Computed values

Task: estimate the MACE-MPA-0 (machine-learned potential) result for half-Heusler TiNiGe (remark: without LO-TO splitting).
Answer: top zone-centre optical mode 230 cm-1

Q: What does PBE+D3(BJ) give for ordered Sn0.5Ge0.5F4 (#12) (-1% [010] uniaxial strain)?
A: The lattice constant a is 9.240 angstrom, the unit cell dimension b is 3.968 angstrom, the length of lattice vector c is 7.949 angstrom, the mass per unit volume is 4.318 g cm⁻³, the mean nearest-neighbour distance is 1.855 angstrom and the minimum first-shell distance around Sn is 1.894 angstrom.

Q: What does MACE-MPA-0 (machine-learned potential) give for zinc blende AgCl?
A: The average volume per atom is 28.1 Å^3/atom.
In the lab, AgCl (Fm-3m) shows a volume of 21.33 Å³/atom (diffraction).

Q: What does PBE give for c-TiS2 (+0.75% biaxial strain parallel to (001))?
A: The lowest zone-center optical phonon frequency (negative if imaginary) is -83.29 cm-1.

Q: What does PBEsol give for alpha-quartz GeO2 (P3221)?
A: The lattice constant a is 4.988 angstrom, the length of lattice vector c is 5.692 angstrom, the mass per unit volume is 4.250 g cm⁻³ and the mean nearest-neighbour distance is 1.752 angstrom.
In experiments on GeO2 (P3221), a = 4.987, c = 5.652 Å (alpha-quartz type, 300 K, diffraction) and the density is 4.228 g/cm³ (hexagonal, α-quartz type).

Task: estimate the PBEsol result for strontium tin oxide (SrSnO2) (#99) (remark: doubtful).
Answer: directionally averaged hole effective mass (harmonic mean) 0.658 m₀

Task: estimate the r²SCAN result for a sheet of MnSb2F12 (+0.75% uniaxial strain in its plane, at right angles to a shortest lattice vector).
Answer: magnetic moment per atom 0.33 Bohr magnetons per atom

Task: estimate the PBE result for diamond-cubic Ge (#227).
Answer: estimated Vickers hardness (empirical correlation) 6.651 GPa, longitudinal acoustic velocity (polycrystalline average) 4.859 km/s, speed of sound (shear waves, polycrystal) 2.959 km/s and θ_D from the mean sound velocity 337.5 K
As measured, it has a Knoop hardness of 750 kgf/mm² (25 g load, orientation-dependent), a longitudinal speed of sound of 5400 m/s (low frequency), a transverse speed of sound of 3.18 km/s (298 K, quasi-isotropic) and a Debye temperature of 374 K (compiled low-temperature limit).

Q: What does MACE-MPA-0 (machine-learned potential) give for Co6PdGaN2 (P4/mmm)?
A: The elastic stiffness coefficient c44 is 61.25 GPa.

Task: estimate the r²SCAN result for copper indium gallium oxide (Cu2InGaO4) (#12).
Answer: effective mass of electrons 0.48 m₀

Q: What does LDA give for ordered SnSe0.5Te0.5 (#166) (+3% [1-100] uniaxial strain)?
A: The average volume per atom is 28.3 Å^3/atom.

Task: estimate the PBEsol result for Co (Fm-3m).
Answer: density of states within about 0.2 eV of the Fermi energy 1.122 states/eV per atom, average Fermi velocity 3.857 10⁵ m/s, spin polarization near the Fermi level -73.34 %, Voigt–Reuss–Hill shear modulus 118.9 GPa, isotropic Young's modulus in the Voigt–Reuss–Hill (VRH) scheme 305.6 GPa and elastic stiffness coefficient c11 331.9 GPa
When it is measured, the Young's modulus is 199.7 GPa (β (fcc), 298 K) and the C11 is 225 GPa (298 K). When Co (P63/mmc) is measured, the shear modulus is 80 GPa (298 K).